First-principles data

wurtzite CdS was studied in r2SCAN0, where its volume equals 25 Å3/atom. When CdS (P63mc) is measured, the volume is 25.12 Å³/atom (diffraction).

NbBr5 (P-1) was studied in revPBE (remark: it relaxed far from the starting structure), where its volume equals 65 Å3/atom. In experiments on it, the volume is 30.28 Å³/atom (215 K, diffraction).

Within PET-OMat (a learned potential that was trained on PBE), at its own relaxed structure and not DFT's, downeyite (SeO₂) is found to have a volume of 17 Å3/atom. Experiment gives it a volume of 14.75 Å³/atom (286 K, diffraction).

NbCo₃ (P6₃mc) was studied in vdW-DF3-opt2, where its volume equals 12 Å3/atom.

Within rVV10, RbAuI3 (C2/m) is found to have a volume of 41 Å3/atom. Experimentally, RbAuI3 (C2/m) has a volume of 40.85 Å³/atom (295 K, diffraction).

alpha-Sr₃(PO₄)₂ (R-3m) was studied in revPBE+D3, where its volume equals 13 Å3/atom. Measurements on it find a volume of 12.69 Å³/atom (diffraction).

SrBi₂Nb₂O₉ (Cmc2₁) was studied in r2SCAN0, where its volume equals 14 Å3/atom. Measurements on it find a volume of 13.53 Å³/atom (diffraction).

half-Heusler DyNiSb was studied in vdW-DF2, where its volume equals 23 Å3/atom. Measurements on it find a volume of 20.92 Å³/atom (diffraction).

Within PET-OMat (a learned potential that was trained on PBE), at its own relaxed structure and not DFT's, Cr₃Si (Pm-3n) is found to have a volume of 11 Å3/atom. Measurements on Cr3Si (Pm-3n) find a volume of 11.81 Å³/atom (diffraction).

cubic TiBr₄ was studied in BEEF-vdW, where its volume equals 42 Å3/atom. In the lab, it shows a volume of 35.67 Å³/atom (diffraction).

CsLaP₄O₁₂ (P2₁) was studied in HSE06, where its volume equals 17 Å3/atom. In experiments on it, the volume is 16.23 Å³/atom (293 K, diffraction).

Tl3TaS4 (I-43m) was studied in OFR2, where its volume equals 28 Å3/atom. Measurements on it find a volume of 28.20 Å³/atom (diffraction).

PrFe4P12 (Im-3) was studied in PBE, where its volume equals 14 Å3/atom. Measurements on PrFe4P12 (Im-3) find a volume of 14.03 Å³/atom (diffraction).

Within vdW-DF-cx, Ti₂SnC MAX phase is found to have a volume of 15 Å3/atom.

Within rev-vdW-DF2, ScAg₂ (I4/mmm) is found to have a volume of 18 Å3/atom.

Within PBE+D3, B20 CoSi (P2₁3) is found to have a volume of 11 Å3/atom.